DFT results

Within r2SCAN+rVV10, the (100) surface of FeNbSe3 [P21/m] is found to have a surface energy σ of 0.18 J m⁻².
Within DFT-r2SCAN, rhombohedral Ho₃RhO₆ [R3̄, rhombohedral] (remark: 4f moments left out) is found to have a total magnetic moment per atom of 0.00 μ_B/atom.
Within DFT-r2SCAN, the (120) surface of orthorhombic Sr₂Au₃Ge₅ [Ibam, orthorhombic] is found to have an electron work function of 3.85 eV.
Sc3Mg3In2 [Pm] was studied in DFT-r2SCAN, where its atomic volume equals 22.2 Å^3/atom.
Within DFT-r2SCAN, LaRh2Sb2 [P4/nmm] is found to have a calculated E_g of 0.00 eV.
The (011) surface of NaSr2Ga7 [C222] was studied in DFT-r2SCAN, where its electron work function equals 3.37 eV.
Within DFT-r2SCAN, rhombohedral Ba₆Ni₅O₁₅ [R32, rhombohedral] is found to have a calculated minimum vertical gap between the valence and conduction bands of 0.75 eV.
Within DFT-r2SCAN, monoclinic BaSi(PO₄)₂ [C2/m, monoclinic] is found to have a bulk modulus B of 90 GPa.
UHf4C5 [R-3m] was studied in DFT-r2SCAN, where its total magnetic moment per atom equals 0.00 μ_B/atom.
Ga4As3N [P-43m] was studied in DFT-r2SCAN, where its energy cost of the most favourable interchange of two atoms of different species equals 2.47 eV.
Within DFT-r2SCAN, the (100) surface of cubic TlPaO₃ [Pm3̄m, cubic] is found to have an ionisation energy of 5.52 eV.
Within DFT-r2SCAN, the (001) surface of Zr4CoCu [I422] is found to have a surface energy σ of 1.83 J m⁻².
The (011) surface of monoclinic La₂OSe₂ [P2₁/c, monoclinic] was studied in DFT-r2SCAN, where its CBM depth below vacuum (semi-local functional) equals 2.55 eV and its semilocal ionization energy equals 5.04 eV.
rhombohedral FeRh₅Ga₄ [R3̄m, rhombohedral] was studied in DFT-r2SCAN, where its volumetric mass density equals 10.47 g/cm³, its energy relative to competing phases equals -1 meV/atom, its crystal binding energy relative to isolated atoms equals 4.98 eV atom⁻¹ and its total density of states (TDOS) at E_F equals 0.33 per eV per atom.
tetragonal Fe₃Co₄Al [P4/mmm, tetragonal] was studied in DFT-r2SCAN, where its maximum local moment m_max equals 3.07 μB, its magnetization equals 1.90 T, its abs((N_↑ − N_↓)/(N_↑ + N_↓)) at E_F equals 74 % and its lowest energy among non-FM spin configurations, referenced to FM equals 250 meV per magnetic atom.
monoclinic K₂Ti₂O₅ (potassium dititanate) [C2/m, monoclinic] was studied in DFT-r2SCAN, where its bulk modulus B equals 69 GPa.
The (20-1) surface of InV2O6 [C2/m] was studied in r2SCAN+rVV10 (remark: perhaps lowered by a distortion), where its surface energy σ equals 1.06 J m⁻².
Sc4NiCu [F-43m] was studied in DFT-r2SCAN, where its formation enthalpy equals -0.26 eV atom⁻¹.
Within the study of adsorption in HSE06 (starting from r2SCAN's structures), the (100) surface of cubic Ba₂ScPaO₆ [Fm3̄m, cubic] is found to have a CO adsorption energy (HSE06) of -0.20 eV.
Within Boltzmann equation in PET-MAD, on a structure that the potential relaxed and DFT didn't, monoclinic ordered CdGeAs₁.₅P₀.₅ [C2, monoclinic] (temperature: 300) is found to have a fractional contribution of the wave-like channel to κ_ph at T = 300 K from the BTE using a machine-learning potential (MLP) of 1.00 %, a relative weight of the four-phonon channel in the scattering of phonons that carry heat, from MLIP-based Boltzmann transport at 300 K of 11.0 %, a Λ at κ_cum/κ_L = 0.5 (MLP-based phonon BTE, 300 K) of 203.4 nm, a κ_ph(300 K) along a from Boltzmann transport with a machine-learned force field of 7.89 W/mK, a phononic thermal conductivity κ_ph parallel to the crystallographic b axis at 300 K from the BTE with a machine learning potential (MLP) of 7.13 W/mK and a lattice thermal conductivity κ_L in the c direction at 300 K from the phonon BTE with a machine learning interatomic potential of 7.91 W/mK.
Within DFT-r2SCAN, orthorhombic LaCu₂Sb₂ [Cmcm, orthorhombic] is found to have a total magnetic moment per atom of 0.00 μ_B/atom.
Within DFT-r2SCAN, the (100) surface of tetragonal PbLaO [P4/nmm, tetragonal] is found to have an electron work function of 2.56 eV.
In the lab, Ag2Se (P212121) shows a volume of 19.80 Å³/atom (diffraction). orthorhombic Ag₂Se (silver(I) selenide) [Pnma, orthorhombic] was studied in DFT-HSE06, where its atomic volume equals 20.7 Å^3/atom.
rhombohedral Sc₂Zr₅O₁₃ [R3, rhombohedral] was studied in DFT-r2SCAN, where its bulk modulus B equals 211 GPa.